## Sn3P4 [P-43m]
PET-OMAD-S+D3(BJ) (machine-learned potential) results
average volume per atom: 23 Å³ per atom

## Cu2SiSe4 [I-42m], +0.8% biaxial strain in the (110) plane
PBEsol results
average volume per atom: 21 Å³ per atom

## Na2CuSbS4 [Amm2], +1.5% biaxial strain in the (001) plane
MACE-MPA-0 (machine-learned potential) results
remark: doubtful: it relaxed to a cell whose proportions differ from the given one's by over 8%
average volume per atom: 26 Å³ per atom

## rhombohedral S, at 1.5 GPa
PET-OMAD-S+D3(BJ) (machine-learned potential) results
average volume per atom: 19 Å³ per atom
experiment: S (R-3) at ambient pressure: volume 23.56 Å³/atom (183 K, diffraction)

## Sc4BSb2 [I4/mmm], -3% biaxial strain in the (100) plane
N12 results
average volume per atom: 20 Å³ per atom

## V6InSn [Pm-3]
SevenNet-l3i5 (machine-learned potential) results
average volume per atom: 15 Å³ per atom

## Pd4Ni4Si3Ge [I4mm]
PBEsol results
average volume per atom: 13 Å³ per atom

## Cd2Zn3SSe4 [R3m]
r2SCAN results
average volume per atom: 24 Å³ per atom